DFT results

| formula | space group | case | measured | method | remark | result |
|---|---|---|---|---|---|---|
| orthorhombic SiSe (010) surface | Cmcm | - | - | r2SCAN+D4 | - | surface energy 0.12 J/m2 |
| In4SnS8 | R3m | gap: own, wavelength: 589, thickness: 500 | - | r2SCAN with independent particles and HSEsol's gap, where absorption reaches 1 per μm | 0.97 eV above the gap | optical absorption edge taken at α = 1 μm⁻¹ 2.28 eV |
| AgIn5Te8 | P-42m | - | thermal conductivity = 1.08 W/(m K) (polycrystal, 295 K, laser flash) | r2SCAN | - | κL along a at 300 K (BTE, r2SCAN) 2.27 W/m·K; κ_lat,b (300 K, BTE, r2SCAN) 2.27 W/m·K; lattice thermal conductivity along [001] at 300 K obtained by solving the BTE with r2SCAN force constants 1.20 W/m·K; phonon mean free path at which the normalized cumulative κL reaches 0.5 (BTE with r2SCAN, T = 300 K) 49.0 nm; mean κ_lat at 300 K with no phonon–isotope scattering (r2SCAN phonon BTE) 1.93 W/m·K; four-phonon contribution to the total scattering rate of heat-carrying phonons at 300 K (BTE, r2SCAN) 17.1 % |
| ZrO2 | C2/m | - | ZrO2 (phase not stated): static permittivity = 25 (gate dielectric) | HSE06 | - | total (electronic + ionic) dielectric constant 14.4 |
| tetragonal ordered AgIn0.5Ga0.5S2 | I-4 | - | - | AMSET without the carriers' screening of phonons (r2SCAN's bands fitted to HSE06's, with spin-orbit coupling) | - | fraction of hole scattering due to polar phonons in the pure crystal at 600 K 86 %; p-type power factor anisotropy at 600 K (AMSET, best-axis peak over worst-axis value at the same doping) 1.1; maximum p-type power factor along the best axis at 600 K from AMSET 9.2 μW/(cm K²); AMSET electrical conductivity at 600 K for a hole concentration of 10¹⁹ cm⁻³ 9 S/cm; AMSET-calculated mobility at 600 K for a hole concentration of 10¹⁹ cm⁻³ 6 cm² V⁻¹ s⁻¹ |
| Ba2ZnN2 | I4/mmm | - | - | r2SCAN | - | net magnetic moment μ 0.00 μ_B/atom |
| orthorhombic K5ThF9 (130) surface | Cmc21 | - | - | r2SCAN+rVV10 | - | surface energy 0.49 J/m2 |
| tetragonal BaAgGa6 | P4/mmm | gap: HSE06 | - | Meep, on r2SCAN | - | two-pitch best-focus delta of the mask 17.3 nm; contrast of the reticle's dense line/space pattern 93.6 % |
| trigonal Ba8Zr3Sb4O24 (0001) surface | P-3m1 | - | - | r2SCAN | - | ionization potential (IP) 4.75 eV |
| orthorhombic AuGeTe | Pmn21 | - | - | G0W0@r2SCAN | - | τe at 2 eV (G₀W₀) 6.8 fs; λ_IMFP of electrons at an energy of 2 eV (G0W0) 2.7 nm; λ_IMFP of electrons at an energy of 5 eV (G0W0) 0.95 nm; G0W0 quasiparticle lifetime of holes 2 eV below the Fermi level 5.8 fs; hole IMFP at 2 eV (G0W0) 2.2 nm |
| monoclinic RuIr2Te6 (001) surface | C2/m | - | - | r2SCAN | - | surface energy 0.08 J/m2 |
| tetragonal Ga2SiS | I-42d | - | - | HSE06 with spin-orbit coupling where it matters, averaged at 300 K, over all directions | - | HSE06 mean hole effective mass mh* 0.77 m0 |